Computed values

r2SCAN+U run on rocksalt cobalt(II) oxide (Fm-3m) finished: energy of formation = -1.23 eV per atom [experiment: formation enthalpy -239.3 kJ/mol, or -1.24 eV/atom (cubic, 298 K)]
r2SCAN run on monoclinic Fe3Ir2TeS12 (P21/m) finished: energy of formation = -0.40 eV per atom
r2SCAN run on orthorhombic Y2Ge3 (Fmmm) finished: energy of formation = -0.83 eV per atom
r2SCAN run on orthorhombic LaTiO2N (lanthanum titanium oxynitride) (Ima2) finished: energy of formation = -2.96 eV per atom
r2SCAN run on monoclinic ordered LaZr0.5Ti0.5O2N (P21) finished: energy of formation = -3.01 eV per atom
r2SCAN+rVV10 run on cubic Hf(TeO3)2 (Pa-3) finished: energy of formation = -1.99 eV per atom
r2SCAN run on hexagonal Nd2PdSi3 (P6/mmm) finished: energy of formation = -0.97 eV per atom
HSE06 run on rhombohedral AlRhO3 (R3m) finished: energy of formation = -2.04 eV per atom
r2SCAN+U run on triclinic MnV5O12 (P1) finished: energy of formation = -2.37 eV per atom
r2SCAN run on monoclinic TaFe2Ru9Ga2Al4 (C2/m) finished: energy of formation = -0.51 eV per atom
r2SCAN run on rhombohedral ErIrH6 (R-3m) finished: energy of formation = -0.51 eV per atom
r2SCAN run on monoclinic AgCuSb2Se4 (P21/c) finished: energy of formation = -0.23 eV per atom
r2SCAN run on orthorhombic La3IrO7 (Cmcm) finished: energy of formation = -2.86 eV per atom
HSE06 run on orthorhombic TiGe7O16 (Fmmm) finished: energy of formation = -1.87 eV per atom
HSE06+D3 run on BiSbS3 (Pnma) finished: energy of formation = -0.36 eV per atom
r2SCAN run on hexagonal Rh2B (P63/mmc) finished: energy of formation = -0.25 eV per atom
r2SCAN run on cubic MgAgP (P-43m) finished: energy of formation = -0.32 eV per atom
HSE06 run on monoclinic MgBe5N4 (P2/m) finished: energy of formation = -1.09 eV per atom
r2SCAN run on monoclinic ordered Zr0.5Ti0.5O2 (P2/c) finished: energy of formation = -3.48 eV per atom [experiment: ZrTiO4 (alloy, Pbcn): formation enthalpy -2024 kJ/mol (298 K, oxide-melt solution calorimetry)]
r2SCAN+U run on tetragonal AgPb2Cu2V3O12 (I41/a) finished: energy of formation = -1.73 eV per atom
r2SCANh run on monoclinic Ga4GeTe4 (Cc) finished: energy of formation = -0.39 eV per atom
r2SCAN run on Zn8(NH2)8ClF7 (P1) finished: energy of formation = -0.99 eV per atom
r2SCAN run on cubic Li5Mn3As4 (P-43m) finished: energy of formation = -0.67 eV per atom
r2SCAN run on trigonal Tl2CuCdScTe4 (P3m1) finished: energy of formation = -0.65 eV per atom